First-principles data

Ag₂FLi₂P in P4mm (under an applied pressure of 10 GPa) was studied in DFT (LDA), where its calculated band gap equals 0.00 eV.
GaP in Pa-3 was studied in PBEsol+D3(BJ), where its calculated band gap equals 0.24 eV. As measured, GaP (cubic, F-43m) has a band gap of 2.26 eV (300 K).
intermetallic PdAuSn₂ in P3̄m1 (+2% [0001] uniaxial strain, lateral dimensions fixed) was studied in DFT (LDA), where its calculated band gap equals 0.00 eV.
WMoSeTe3 in P3m1 (+2.4% biaxial strain in the (0001) plane, other dimensions held) was studied in PBE0@PBE, where its calculated band gap equals 1.44 eV.
Within DFT-PBEsol, orthorhombic NiSiTi in Pnma (ε_biax = +2% in the (001) plane) is found to have a calculated band gap of 0.00 eV.
Within DFT-PBE, BaZrO₃ (barium zirconate) in Cmmm (using the PbZrO₃ cell parameters) is found to have a calculated band gap of 3.07 eV. Experiment gives unstrained BaZrO3 (cubic perovskite, Pm-3m) a band gap of 4.74 eV (UV-visible transmittance).
Within PBE+D3(BJ), S₄Se₄TaW₃ in P6̄m2 is found to have a calculated band gap of 0.00 eV.
Ga₃NP₂ in Cc (uniaxial strain ε = +3% along [100]) was studied in DFT-PBE, where its calculated band gap equals 0.98 eV.
Within DFT (r2SCAN), intermetallic Au₁₀CdSn in C2 is found to have a calculated band gap of 0.00 eV.
Within PBE0, HgO (mercury(II) oxide) in P3₂21 is found to have a calculated band gap of 2.98 eV. In the lab, HgO (Pnma) shows a band gap of 2.2 eV.
ScBiAl₂O₆ (scandium bismuth aluminum oxide) in P3̄m1 was studied in DFT-PBE, where its calculated band gap equals 2.02 eV.
BaSrTe2O6 in Pm (+1% biaxial strain in the (001) plane) was studied in DFT-PBE, where its calculated band gap equals 2.19 eV.
BrIn₃O₄ in P4/mmm (under an applied pressure of 4 GPa) was studied in PBE+D3(BJ), where its calculated band gap equals 0.00 eV.
Within hybrid DFT (HSE06), ZnSiN₂ (zinc silicon nitride) in R3m is found to have a calculated band gap of 1.97 eV.
Within WC, VMoN₂ (vanadium molybdenum nitride) in P3̄m1 (ε_biax = -3% in the (0001) plane) is found to have a calculated band gap of 0.00 eV.
ordered In₀.₅Ga₀.₅P₀.₅As₀.₅ in Cm was studied in HSE06@PBE, where its calculated band gap equals 0.78 eV.
Within hybrid DFT (HSE06), B1 sodium iodide is found to have a calculated band gap of 4.71 eV. When it is measured, the band gap is 5.9 eV (at an uncertain temperature).
Within r2SCANh, rutile germania (under an applied pressure of 5 GPa) is found to have a calculated band gap of 3.57 eV. Experimentally, GeO2 (rutile, P42/mnm) at ambient pressure has a band gap of 4.68 eV.
Within HSE06@PBE, ordered GaSe₀.₇₅S₀.₂₅ in P3m1 (ε_biax = -4.5% in the (0001) plane) is found to have a calculated band gap of 2.31 eV.
SnSiO4 in I41md (on the lattice of GeSiO4) was studied in DFT-PBEsol, where its calculated band gap equals 4.26 eV.
SbAl in I41/amd was studied in DFT-PBEsol, where its calculated band gap equals 0.00 eV. When SbAl (zincblende, F-43m) is measured, the band gap is 1.58 eV (300 K).
Within DFT (LDA), CdGe2I6 in P-3m1 is found to have a calculated band gap of 1.75 eV.
Within LDA (VWN), wurtzite GaN in P63mc is found to have a calculated band gap of 1.94 eV. When it is measured, the band gap is 3.39 eV (wurtzite, 298 K).
Y2HgP2Br2 in R3m was studied in AM05, where its calculated band gap equals 0.00 eV.